Simulation summary

We ran HSE06@PBE on ordered Mg₀.₂₅Zn₀.₇₅O (space group P3m1) (+1% (0001) biaxial strain) and found that its calculated energy band gap is 2.99 eV. In the lab, Mg0.25Zn0.75O (alloy, wurtzite, P63mc) shows a band gap of 3.8 eV (film, 300 K, optical absorption).